First-principles data

At the HISS level, ZrTiNi2Ge4 (P4mm) (at 10 GPa) shows a volume of 14 Å³/atom.
At the HSE06 level, B3AlAsSb3 (R3m) shows a volume of 19 Å³/atom.
According to r2SCAN, Mg3Zn2O5 (Immm) (at 4 GPa) has a volume of 9 Å³/atom.
At the PBEsol level, hafnium gallium carbide (Hf2GaC) (P63/mmc) shows a volume of 16 Å³/atom.
According to HSE06, Si-III (biaxially strained by +1% in the (111) plane) has a volume of 18 Å³/atom. In experiments on unstrained Si (Ia-3), the volume is 18.26 Å³/atom (diffraction).
At the MS0 level, ZnHfN2 (R-3m) shows a volume of 14 Å³/atom.
According to r2SCAN, SrZrO2Te (P4mm) has a volume of 22 Å³/atom.
According to HSE06, the Sc-Co-Ag compound Sc2CoAg (P4/mmm) (pressure: 1.5 GPa) has a volume of 18 Å³/atom.
At the r2SCAN+rVV10 level, silver copper aluminum oxide (AgCuAl2O4) (P-6m2) (biaxially strained by -2.4% in the (0001) plane) shows a volume of 10 Å³/atom.
At the LDA level, 3R-WS2 shows a volume of 17 Å³/atom. Experiment gives it a volume of 17.74 Å³/atom (diffraction).
According to SG4, coloradoite (HgTe) (under uniaxial strain of +1% in the [111] direction) has a volume of 35 Å³/atom. Measurements on unstrained HgTe (F-43m) find a volume of 33.50 Å³/atom (diffraction).
According to r2SCANh, ordered Cd0.25Zn0.5Hg0.25Se0.75Te0.25 (Cm) has a volume of 27 Å³/atom.
At the GAM level, GaAlIn3BAs6 (Cm) shows a volume of 25 Å³/atom.
At the r2SCAN+D3(BJ)+SOC level, CsNaLiTaS4 (I-4) (at 4 GPa) shows a volume of 24 Å³/atom.
At the HSE06 level, ordered LiGeAs0.5P0.5 (Pm) shows a volume of 20 Å³/atom.
According to r2SCAN+SOC, ordered MgS0.25Se0.25Te0.5 (Amm2) has a volume of 29 Å³/atom.
According to r2SCAN+rVV10, the V-Fe compound V5Fe (Cmmm) has a volume of 12 Å³/atom.
According to r2SCAN, copper bismuth zirconium sulfide (CuBiZrS4) (Imma) (pressure: 1 GPa) has a volume of 22 Å³/atom.
At the HSE06 level, the Ru-Cu-Al compound Ru3CuAl2 (P4/mmm) shows a volume of 13 Å³/atom.
At the PBEsol level, Mg4ZnCdO6 (C2/m) shows a volume of 10 Å³/atom.
According to HISS, scandium tantalum oxide (ScTaO4) (Cmmm) has a volume of 12 Å³/atom.
According to r2SCAN, the Ni-Cu compound NiCu4 (I4/m) (biaxially strained by +2.4% in the (001) plane) has a volume of 11 Å³/atom.
According to r2SCAN, ordered Y2Zr0.5Ti0.5Zn3 (C2/m) has a volume of 21 Å³/atom.
According to r2SCAN+D3(BJ)-ATM, ordered In0.25Al0.75P0.5Sb0.5 (P3m1) has a volume of 26 Å³/atom.
According to PET-MAD-S 1.6 (machine-learned potential), the Nb-W-Mo compound Nb2W3Mo4 (P-3m1) (biaxially strained by +0.5% in the (0001) plane) has a volume of 16 Å³/atom.
At the PET-OMAD-S (machine-learned potential) level, barium zirconium niobium oxide (Ba2ZrNbO6) (Fm-3m) shows a volume of 14 Å³/atom.
At the PBEsol level, gallium carbide (Ga4C3) (R-3m) (biaxially strained by +1.6% in the (0001) plane) shows a volume of 13 Å³/atom.
According to PBEsol, ordered Mg0.2Cd0.2Zn0.6S (R3m) has a volume of 21 Å³/atom.
At the PBEsol level, ZnTiO3 (Cmc21) shows a volume of 10 Å³/atom.
At the rVV10 level, SbOCl2Br (C2/m) shows a volume of 24 Å³/atom.
At the vdW-DF-cx level, ordered CsBeP0.5As0.5 (P-6m2) shows a volume of 25 Å³/atom.
At the HSE06 level, Ca2Zn2SiAs (P-6m2) shows a volume of 22 Å³/atom.